r2SCAN run on ordered W0.5Mo0.5O3 in P4/mmm, No. 123, pressure: 5 GPa finished: cell volume per atom = 13.5 Å³/atom
PBE run on AlTlO2 in Fd-3m, No. 227 finished: calculated band gap = 2.18 eV
PET-OMat-S (machine-learned potential) run on ZrZn3Cs2F12 in R-3m, No. 166 (remark: without LO-TO splitting) finished: ω_max(Γ) = 568 cm⁻¹
PBE run on quartz (silica) in P3_121, No. 152 finished: calculated minimum direct band gap = 6.475 eV; vs experiment: SiO2 (P42/mnm): optical gap = 8.75 eV (single crystal, 290 K, optical absorption threshold)